With r²SCAN, we obtain for triclinic Nb2MoO8 [P1, #1] a bulk modulus divided by modulus of rigidity of 2.53, a longitudinal wave velocity of 6.99 km/s, a transverse wave speed c_T of 3.56 km/s, a Debye-averaged speed of sound of 3.99 km/s, a Debye temp. of 491 K and a minimal lattice thermal conductivity (k_min) of 1.3 W/(m K).
Calculations on K3Mn2Br5Cl2 [I4/mmm] with r²SCAN+U+rVV10 yield an effective mass of electrons of 0.48 m_0.
Calculations on orthorhombic AgCuIn2Sn2S8 [Imm2, #44] with r²SCAN yield a bulk elastic modulus of 74 GPa.
Calculations on tetragonal TiVMoZn [P4mm, #99] with r²SCAN yield a density of states at the Fermi energy of 0.80 per eV per atom.
Calculations on triclinic Ni13Pd2 [P-1, #2] with r²SCAN yield a Ni–Ni nearest-neighbor distance of 2.32 Å and a minimum Ni–Pd interatomic distance of 2.45 Å.
Calculations on orthorhombic LaFe6Al6 [Immm, #71] with r²SCAN yield a logarithmic derivative of the magnetic moment with respect to volume of 1.31 and a bulk modulus under hydrostatic loading of 110 GPa.
Calculations on monoclinic Ca3Hf2ZrAs6 [C2/m, #12] with r²SCAN yield a DOS(E_F) (with SOC) of 0.12 per eV per atom.
Calculations on Nd3Cu4Sn4 [Immm] with r²SCAN (remark: metallic, and in good metals electrons carry most of the heat) yield a bulk modulus divided by modulus of rigidity of 1.56, a longitudinal wave velocity of 4.39 km/s, a transverse wave speed c_T of 2.58 km/s, a Debye-averaged speed of sound of 2.86 km/s, a Debye temp. of 305 K and a minimal lattice thermal conductivity (k_min) of 0.68 W/(m K).
With r²SCAN, we obtain for La2Cu3Sn [Fmmm] a width of the hyperbolic region of 0.00 eV and an interband ε_2 averaged over 800–2500 nm of 39.
Calculations on orthorhombic Hf6Co5Cu [Immm, #71] with r²SCAN yield a DOS(E_F) (with SOC) of 0.42 per eV per atom and a cohesive energy with SOC of 5.62 eV per atom.
Calculations on monoclinic CuNb4Te2Se6 [C2/m, #12] with r²SCAN+rVV10 yield a DOS(E_F) (with SOC) of 0.46 per eV per atom.
With r²SCAN+rVV10, we obtain for cubic Pd3TiSe4 [P-43m, #215] (remark: metallic, and in good metals electrons carry most of the heat) a bulk modulus divided by modulus of rigidity of 4.23, a longitudinal wave velocity of 2.71 km/s, a transverse wave speed c_T of 1.15 km/s, a Debye-averaged speed of sound of 1.30 km/s, a Debye temp. of 134 K and a minimal lattice thermal conductivity (k_min) of 0.34 W/(m K).
Calculations on orthorhombic Ti3GeN [Cmcm, #63] with r²SCAN yield a V_zz(Ge) of 6.48 ×10²¹ V/m², a Ge-site field-gradient asymmetry parameter of 0.58, a modulus of the germanium nuclear quadrupole coupling e²Qq/h of 30.7 MHz, a Ge NQR frequency ν_NQR (highest line) of 4.97 MHz, a V_zz(N) of 0.82 ×10²¹ V/m² and a N-site field-gradient asymmetry parameter of 0.78.
With r²SCAN, we obtain for monoclinic Zr3Ni4As4 [Pm, #6] a n(As 4p) per atom summed over filled states of 3.8 and a centre of gravity of the occupied As 4p states with respect to the Fermi energy of -4.38 eV.
With r²SCAN, we obtain for trigonal Au4ZnIn2Sn3 [P3m1, #156] a n(In 5p) per atom summed over filled states of 2.1, a centre of gravity of the occupied In 5p states with respect to the Fermi energy of -3.76 eV, a n(Sn 5s) per atom summed over filled states of 1.6, a centre of gravity of the occupied Sn 5s states with respect to the Fermi energy of -7.11 eV, a n(Sn 5p) per atom summed over filled states of 2.7 and a centre of gravity of the occupied Sn 5p states with respect to the Fermi energy of -3.43 eV.
Experiment gives YBiO3 (defective fluorite-type cubic, Fm-3m) a smallest direct gap of 3.6 eV (film, spectroscopic ellipsometry and optical transmission). Calculations on rhombohedral YBiO3 [R-3, #148] with HSE06 yield a calculated smallest direct gap of 3.88 eV, a calculated fundamental gap including spin–orbit effects of 3.64 eV and a calculated lowest direct bandgap including spin-orbit interaction of 3.65 eV.